scandium orthotantalate (P4̄m2) by GW (G₀W₀@PBE) => calculated band gap 3.83 eV
AlNiY (P6̄2m) by DFT (PBEsol) => volume 17.6 Å³/atom
WMoO6 (P4mm), -0.5% biaxial strain in the (001) plane by DFT (PBE) => volume 14.4 Å³/atom
titanium orthosilicate (Cmmm), (010) in-plane biaxial strain of -1.5% by rigid-ion Morse (force field) => lowest optical phonon at the zone centre (negative if imaginary) 120.3 cm⁻¹
C₂SiTa (P3m1), (0001) in-plane biaxial strain of +3% by DFT-LDA => density of states within about 0.2 eV of the Fermi level 0.500 states/eV per atom, mean Fermi velocity 3.387 10⁵ m/s
CdS₄Zn₃ (P3m1), uniaxial [11̄00] strain of +2.4% by DFT (PBE) => calculated band gap 1.59 eV; vs observed: Cd0.25Zn0.75S (alloy, P63mc): band gap 3.2 eV (film, optical absorption)
InS (C2/m), -0.5% biaxial strain in the (001) plane by rev-vdW-DF2 => hole mass (harmonic mean over directions) 0.323 m_e
BaCaZr2O6 (Imm2), +1.5% shear strain between [001] and [010] by rigid-ion Morse (force field) => energy relative to the unstrained cell 0.731 meV/atom, shear stress 1.113 GPa
tungsten(IV) sulfide (P6₃/mmc), (0001) in-plane biaxial strain of -1% by DFT-LDA => lowest optical phonon at the zone centre (negative if imaginary) 32.82 cm⁻¹
BeBi₃PS₄ (P4̄3m) by PET-OMat-S (machine-learned potential) => volume 24.9 Å³/atom
Heusler GeMnNi₂ (Fm3̄m) by DFT (PBEsol) => density 8.711 g/cm³, mean distance to the nearest neighbour 2.475 Å, lattice constant a 5.716 Å, mean distance from the Ge site to its 8 nearest neighbours 2.475 Å; vs observed: a = 5.822 Å (L2_1 Heusler, cubic, 300 K, x-ray diffraction)
AuRbSe (Cmcm), under biaxial strain of +2.4% in the (100) plane, other dimensions fixed by HSE06@PBE => calculated band gap 2.58 eV
AlCuMnZn (P4mm) by PET-OMat-S (machine-learned potential) (remark: without LO-TO splitting) => top optical phonon 319 cm-1
NaCl-type aluminum monophosphide by PBE+D3(BJ) => bulk modulus 110 GPa; vs observed: AlP (F-43m): bulk modulus 95 GPa
MnFeAlAs (P21), +1% uniaxial strain along [100] by LAK => calculated band gap 0.00 eV
GeHg₂O₅Sn (P3m1) by r²SCAN+rVV10 => density of states within about 0.2 eV of the Fermi level 0.156 states/eV per atom
Co₃Ni₂Pd₅ (P3m1), uniaxial [112̄0] strain of -1.5% by DFT (PBE) => lattice constant a 2.689 Å, lattice constant c 21.44 Å, density 10.33 g/cm³, mean distance to the nearest neighbour 2.552 Å, shortest distance from Pd to its first shell of neighbours 2.603 Å, longest distance from Pd to its first shell of neighbours 2.861 Å
B₈NbTaTi₂ (Pmmm), (100) in-plane biaxial strain of +1.5% by DFT (PBEsol) => longest distance from Nb to its first shell of neighbours 2.463 Å, strain normal to the (100) plane -0.562 %
S₄SnV (P3m1) by PBE+D3(BJ) => volume 19.9 Å³/atom
BaO₂STi (Pm), under uniaxial strain of -2.4% in the [010] direction, other dimensions fixed by DFT (PBEsol) => hole mass (harmonic mean over directions) 0.659 m_e
FeCo2Pt (P2/m), +2.25% shear strain between [010] and [100] by revTPSS => density of states within about 0.2 eV of the Fermi level 0.839 states/eV per atom, mean Fermi velocity 3.140 10⁵ m/s, spin polarisation near the Fermi level -61.82 %, largest spin moment on one atom 2.743 μB
Sc3YAl2N6 (C2/m) by DFT (PBE) => mean electron mass 0.24 m_e
AgAl₆MoTi (P2), under 7.5 GPa by DFT (PBE) => density of states within about 0.2 eV of the Fermi level 0.671 states/eV per atom
Ga₃P₄Sb (R3m) by DFT (PBEsol) => energy of formation -0.13 eV/atom
Ni4MnGeO8 (F-43m) by DFT (r2SCAN) => largest spin moment on one atom 3.480 μB
orthorhombic zinc silicon nitride (Pna2₁), under 15 GPa by HSE06@PBE => calculated band gap 5.45 eV
MoW₃ (Fm3̄m) by PET-MAD-S 1.6 (machine-learned potential) => volume 15.9 Å³/atom
Ge₃Si₅ (P3m1), (0001) in-plane biaxial strain of -0.5% by GFN1-xTB (tight binding) (remark: without LO-TO splitting) => top optical phonon 445 cm-1
CoOPdSe (R3m) by DFT (r2SCAN) (remark: doubtful: it includes the strain energy of another functional's geometry) => energy of formation -0.43 eV/atom
platinum(IV) selenide (Pa3̄) by PBE+D3(BJ) => volume 19.5 Å³/atom; vs observed: PtSe2 (P-3m1): volume 20.18 Å³/atom (diffraction)
Ba₂Br₃Fe₄P₃ (Amm2), under uniaxial strain of +3% in the [100] direction, other dimensions fixed by DFT (PBEsol) => net moment 0.90 μB/atom
PbSSeSn (R3m) by DFT-LDA (remark: without LO-TO splitting) => top optical phonon 188 cm-1